orthorhombic SiS2; revTPSS (remark: it relaxed far from the starting structure); cell volume per atom: 40 A^3/atom [experimental value: volume = 24.65 Å³/atom (diffraction)]
RbOs2O6 (space group Fd-3m); GGA-PBEsol; site-resolved spin magnetic moment of Os: 0.00 μ_B
EuMg2Sb2 (space group P-3m1); r²SCAN0; calculated direct gap E_g^dir: 2.79 eV
1T-SnS2; vdW-DF-cx, under hydrostatic pressure; bulk elastic modulus: 23 GPa [experimental value: bulk modulus = 29 GPa (berndtite, single crystal, linear P-V fit to 5 GPa, static compression)]
Ag1 I3 O9 Pd1 (space group P-1); HSE06+D3; calculated direct gap E_g^dir: 3.48 eV
Fe1 Ho1 O3 (space group Pnma); r²SCANh; cell volume per atom: 11 A^3/atom [experimental value: volume = 11.22 Å³/atom (diffraction)]
Cs1 N1 O3 (space group P3_1); r²SCAN+D3; calculated bandgap: 4.0 eV
AlB2-type LuB2; MS2; cell length a: 3.206 Å; unit-cell edge length c: 3.702 Å [experimental value: a = 3.246, c = 3.704 Å (hexagonal)]
ordered Ba0.5Sr0.5TiO3 (space group Fm-3m), on the r2SCAN structure; TASK; calculated bandgap: 2.6 eV [experimental value: Ba0.5Sr0.5TiO3 (alloy, Pm-3m): optical gap = 3.96 eV (film)]
brucite Mg(OH)2; HSE06+D3; cell volume per atom: 8 A^3/atom [experimental value: volume = 8.15 Å³/atom (diffraction)]
D022 TaPd3 (space group I4/mmm); HSE06; ΔH_f: -0.6 eV per atom [experimental value: formation enthalpy = -144.4 kJ/mol (direct synthesis calorimetry at 1473 K)]
Bi1 O12 P3 Pb3 (space group Cc); revTPSS; ΔH_f: -1.9 eV per atom
Ce1 P2 S7 Tl2 (space group P2_1/c); AM05 (remark: it relaxed far from the starting structure); calculated bandgap: 0.0 eV
Cl1 Mo1 Na3 O4 (space group P4/nmm); MS2; ΔH_f: -2.1 eV per atom
rocksalt CoO; HSEsol; ΔH_f: -1.4 eV per atom [experimental value: formation enthalpy = -56.9 kcal/mol (298 K)]
Ba4 Ga4 Se12 Sn1 (space group P-42_1c); r²SCAN+D4; ΔH_f: -1.4 eV per atom
Al3 O12 Sc2 Y3 (space group Ia-3d); r²SCAN+rVV10; ΔH_f: -3.8 eV per atom
Bi2Ga4O9 (space group Pbam); HSE06; calculated direct gap E_g^dir: 4.39 eV [experimental value: band gap = 2.75 eV (powder)]
As1 K1 Se2 (space group Cc); RPBE; cell volume per atom: 38 A^3/atom [experimental value: As1 K1 Se2 (P1): volume = 30.79 Å³/atom (diffraction)]
As1 Br1 Hg3 S4 (space group P6_3mc), on the r2SCAN structure; G0W0@HSE06; calculated bandgap: 2.9 eV [experimental value: band gap = 2.43 eV (optical absorption)]
orthorhombic PdSe2 (space group Pbca); RPBE (remark: it relaxed far from the starting structure); calculated direct gap E_g^dir: 1.41 eV
L21 Co2MnSi; RPBE; cell volume per atom: 11 A^3/atom [experimental value: volume = 11.09 Å³/atom (diffraction)]
galaxite (MnAl2O4); B3LYP; cell volume per atom: 10 A^3/atom
B9 Ba1 Li1 O15 (space group R-3c); r²SCAN; cell volume per atom: 12 A^3/atom [experimental value: volume = 11.37 Å³/atom (293 K, diffraction)]
Ni3 O8 V2 (space group Cmce); r²SCAN+D3; C33: 248 GPa; C44: 65.7 GPa; C66: 71.0 GPa
scheelite-type PbWO4; HSE06; cell length a: 5.494 Å; unit-cell edge length c: 12.110 Å [experimental value: a = 5.445, c = 12.05 Å (scheelite)]
AlB2-type HoB2; RPBE; ΔH_f: -0.6 eV per atom
BaMgF4 (space group Cmc21); r²SCAN+rVV10; ΔH_f: -4.1 eV per atom
hexagonal Sc3In (space group P63/mmc); revTPSS; net magnetization: 0.3 μ_B/atom [experimental value: saturation moment per atom = 0.045 μB (hexagonal)]
demicheleite-(I) (BiSI); rev-vdW-DF2; ΔH_f: -0.4 eV per atom [experimental value: formation enthalpy = -121.7 kJ/mol (powder, 298 K, EMF of concentration cells)]
Ca2 Mg1 O7 Si2 (space group P-42_1m); rVV10; cell length a: 7.876 Å; unit-cell edge length c: 5.022 Å [experimental value: a = 7.837, c = 5.011 Å (akermanite, powder, XRD Rietveld refinement)]
B4 C1 (space group Cm); r²SCANh (remark: of the electrons alone, at long wavelengths); index of refraction (n): 2.56; birefringence δ: 0.0328 [experimental value: B4 C1 (R-3m): refractive index = 3.19 (at 18500 nm)]